| Formula | Symmetry | System | lab value | Method | Remark | Result |
|---|---|---|---|---|---|---|
| PtAl3 | Pm-3m | - | - | HSE | - | density of states within about 0.2 eV of the Fermi energy 0.359 states/eV per atom; average Fermi velocity 7.956 10⁵ m/s |
| NaBa4B3N6 | Im-3m | - | - | HSE | - | calculated min. direct gap 3.679 eV |
| Sc4HfTiIr6 | C2/m | +1% biaxial strain in the (100) plane, other dimensions held | - | GGA-PBEsol | without LO-TO splitting | highest-frequency Γ mode without LO–TO splitting 287 cm⁻¹ |
| In5Al2Sb7 | R3m | - | - | CAM-B3LYP | - | calculated min. direct gap 2.816 eV |
| RaTe3 | P-421m | - | - | mBEEF | doubtful | hole effective mass m_h* harmonically averaged over directions 1.295 m_e |
| Cs2KZrOH5 | I4mm | +1% uniaxial strain along [100], other dimensions held | - | GGA-PBEsol | - | wavenumber of the lowest-lying optical phonon at the Brillouin zone centre (negative if imaginary) -103.3 cm⁻¹; orientationally averaged electronic relative permittivity ε_r,∞ 3.317; polarization-averaged long-wavelength refractive index 1.821 |
| chalcostibite copper antimony disulphide | - | +3% uniaxial strain along [100] | unstrained CuSbS2 (Pnma): volume = 20.69 Å³/atom (diffraction) | PET-MAD-S 1.6 (machine-learned potential) | - | volume 21.4 A^3/atom |
| Sc2MnAgC | P4/mmm | +1.5% uniaxial strain along [001], other dimensions held | - | GGA-PBEsol | - | density of states within about 0.4 eV of the Fermi energy 0.706 states/eV per atom; Γ-point frequency of the computational cell's topmost phonon branch 707.4 cm⁻¹; highest spin magnetic moment among all atomic sites 2.237 μB; total energy per atom referenced to zero strain 2.497 meV per atom; σ_uniaxial (tensile > 0) 3.705 GPa |
| YIrH6 | R-3m | - | - | DFT-LDA | without LO-TO splitting | highest-frequency Γ mode without LO–TO splitting 2169 cm⁻¹ |
| InAl4PAs4 | R3m | - | - | SevenNet-l3i5 (machine-learned potential) | without LO-TO splitting | highest-frequency Γ mode without LO–TO splitting 400 cm⁻¹ |
| BeHgZn2S4 | R3m | - | - | GGA-PBEsol | - | Debye temperature (elastic) 304.4 K |
| NaLiBe2As2 | P-3m1 | - | - | r²SCAN | - | E_f -0.55 eV/atom |
| hexacelsian (barium aluminum silicate) | P-3 | - | - | HSE | - | calculated bandgap energy 6.73 eV |
| CrMn2Ga | Fm-3m | - | - | PET-OMat-S (machine-learned potential) | without LO-TO splitting | highest-frequency Γ mode without LO–TO splitting 270 cm⁻¹ |
| half-Heusler TiPdGe | - | +0.75% biaxial strain in the (110) plane | - | GLLB-SC | - | calculated bandgap energy 0.71 eV |
| Cs2La2ZnCdTe6 | Amm2 | - | - | r²SCAN | - | electron band mass 0.39 m_e |